Computed values

* In$_{2}$Ga$_{2}$BAs$_{5}$ (space group I$\bar{4}$m2, no. 119), +3% uniaxial strain parallel to [110]: HSE06 calculated band gap 0.4 eV
* cubic CdF$_{2}$: PBEsol shear modulus (Hill average) 31.68 GPa, Young's modulus (Hill average) 86.68 GPa, elastic constant C11 181.8 GPa, elastic constant C12 73.52 GPa, elastic constant C44 21.78 GPa, highest zone-centre vibration of the computed cell 395.5 cm⁻¹ [expt.: shear modulus = 32.62 GPa (fluorite, 295 K, Hill average of single-crystal constants, ultrasonic pulse), C11 = 184 GPa (cubic), C12 = 66.2 GPa (fluorite, single crystal, 295 K), C44 = 21.8 GPa]
* Ag$_{6}$Al (space group C2/m, no. 12): HISS density of states within about 0.2 eV of the Fermi level 0.227 states/eV per atom
* MgLaNiSi2 (space group I-4m2): PBEsol formation energy -0.6 eV per atom
* ordered Sr$_{0.5}$Ca$_{0.5}$RuGe (space group P4mm, no. 99): r²SCAN density of states within about 0.4 eV of the Fermi level 0.393 states/eV per atom
* ordered Hg$_{0.2}$Zn$_{0.8}$Se$_{0.8}$Te$_{0.2}$ (space group Imm2, no. 44): PET-MAD-S 1.6 (machine-learned potential) (remark: without LO-TO splitting) highest zone-center phonon frequency 226 cm⁻¹
* CaLa3 (space group P-6m2): PBEsol volume 36 Å³ per atom
* ordered In$_{0.5}$Ga$_{0.5}$S (space group P2$_{1}$/m, no. 11), (010) in-plane biaxial strain of +2.4%, no out-of-plane cell relaxation: PBEsol calculated smallest direct gap 1.286 eV
* NbS$_{2}$ (space group P6$_{3}$/mmc, no. 194): SCAN+rVV10 volume 19 Å³ per atom
* HfPd5Al (space group P4/mmm): HSE12s calculated band gap 0.0 eV
* half-Heusler YNiBi (space group F$\bar{4}$3m, no. 216), at 2 GPa: PET-MAD-S 1.6 (machine-learned potential) volume 22 Å³ per atom
* InGeTe2 (space group R-3m): PBEsol resistivity times mean free path, ρλ (in the basal plane) 15.49 10⁻¹⁶ Ω m², resistivity times mean free path, ρλ (along c) 14.42 10⁻¹⁶ Ω m²
* TaMo$_{2}$Cu$_{6}$Al$_{3}$ (space group Cmmm, no. 65): EAM (force field) (remark: doubtful: it relaxed to a cell whose proportions differ from the given one's by over 8%) volume 14 Å³ per atom
* ordered Hf$_{0.5}$Zr$_{0.5}$B$_{2}$ (space group Pmmm, no. 47), superlattice with 1/1 periodicity: r²SCAN mean distance from Hf to its 12 nearest neighbours 2.526 Å
* WRu$_{3}$ (space group Pmmn, no. 59): PBEsol (remark: without LO-TO splitting) highest zone-center phonon frequency 237 cm⁻¹
* ordered CuGa$_{0.5}$Al$_{0.5}$S$_{2}$ (space group I$\bar{4}$, no. 82): PBEsol lowest optical phonon at the zone centre (negative if imaginary) 82.37 cm⁻¹
* AlNb$_{2}$C$_{2}$ (space group Immm, no. 71): PBEsol formation energy -0.3 eV per atom
* TaNb$_{5}$S$_{6}$ (space group P$\bar{3}$1m, no. 162), (0001) in-plane biaxial strain of +2%: r²SCAN lowest optical phonon at the zone centre (negative if imaginary) 70.08 cm⁻¹
* Na$_{2}$CdSnS$_{4}$ (space group I$\bar{4}$, no. 82): r²SCAN calculated band gap 2.5 eV
* Ti2BTe (space group R-3m): PET-OMat-S (machine-learned potential) (remark: without LO-TO splitting) highest zone-center phonon frequency 540 cm⁻¹
* ordered SnYCuAs$_{1.5}$P$_{0.5}$ (space group Cm, no. 8): HSE06 volume 23 Å³ per atom
* LaYTl$_{2}$S$_{4}$ (space group P2/m, no. 10), (001) in-plane biaxial strain of +1.6%: r²SCAN lattice constant a 7.308 Å, lattice constant b 4.213 Å, lattice constant c 7.755 Å, density 5.601 g/cm³, mean distance to the nearest neighbour 2.925 Å, shortest distance from S to its first shell of neighbours 2.779 Å
* W$_{2}$CoPt (space group Pmm2, no. 25): BEEF-vdW formation energy 0.0 eV per atom
* In$_{2}$AlPSb$_{2}$ (space group I$\bar{4}$m2, no. 119): PET-OMAD-S (machine-learned potential) lowest optical phonon at the zone centre (negative if imaginary) 48.90 cm⁻¹
* Ge2TeS2 (space group Cc): r²SCAN mean electronic relative permittivity 5.590, long-wavelength refractive index (mean over directions) 2.364
* NbRuBi (space group F-43m): HSE06 calculated band gap 1.1 eV
* AgCuInGaTe$_{4}$ (space group I$\bar{4}$, no. 82): vdW-DF-cx volume 31 Å³ per atom
* Au4BrCl3 (space group Amm2): PBEsol (remark: doubtful) mean electronic relative permittivity 6.756, long-wavelength refractive index (mean over directions) 2.599
* Nb$_{3}$TiMo$_{4}$ (space group P4/mmm, no. 123): HSE06 density of states within about 0.2 eV of the Fermi level 0.753 states/eV per atom
* C$_{2}$N$_{2}$ (space group Pbca, no. 61), at 2 GPa: rVV10 calculated smallest direct gap 3.978 eV
* SrAg2GeS4 (space group I222): PBEsol lowest optical phonon at the zone centre (negative if imaginary) 50.09 cm⁻¹
* Cu2SiO3 (space group Cmc21), +0.8% biaxial strain in the (100) plane: rVV10 lattice constant a 9.264 Å, lattice constant b 6.451 Å, lattice constant c 5.363 Å, density 4.211 g/cm³, mean distance to the nearest neighbour 1.733 Å, shortest distance from Cu to its first shell of neighbours 1.906 Å